DFT results

NaAgCl2 [P4/mmm], (110)-oriented surface, 11.0-Å-thick slab
functional: DFT (r2SCAN)
calculated smallest direct gap: 3.182 eV

Al2SeS [R3m], sheet, 1 layer
functional: PBE+D3(BJ)
calculated smallest direct gap: 2.703 eV

Ga2TeSe [P3m1]
functional: r²SCAN+D3(BJ)
calculated smallest direct gap: 0.664 eV
experiment: GaTe0.5Se0.5 (alloy, monoclinic, C2/m): band gap = 1.8 eV (nanostructure, photoluminescence)

Bi4SeTe5 [Pm]
functional: PBE+D3
calculated smallest direct gap: 0.319 eV

SnS2 (tin disulfide) [Fd-3m], (001)-oriented surface, 10.5-Å-thick slab
functional: HSE06@PBE
calculated smallest direct gap: 1.824 eV
experiment: bulk SnS2 (CdI2 type, P-3m1): smallest direct gap = 2.88 eV (single crystal, forbidden direct transitions, optical absorption)

InGaN2 [Pmn2_1], (100)-oriented surface, 10.0-Å-thick slab
functional: RPBE
calculated smallest direct gap: 1.016 eV
experiment: In0.5Ga0.5N (alloy, wurtzite, P63mc): band gap = 1.75 eV (film, 295 K, optical absorption)

rock-salt CsF [Fm-3m], (110) surface, 8.5 Å film
functional: hybrid DFT (HSE06)
calculated smallest direct gap: 5.714 eV

antifluorite magnesium silicide, (110)-oriented surface, 11.2-Å-thick slab
functional: r²SCAN+D3(BJ)
calculated smallest direct gap: 0.744 eV
experiment: bulk Mg2Si (Fm-3m): smallest direct gap = 2.17 eV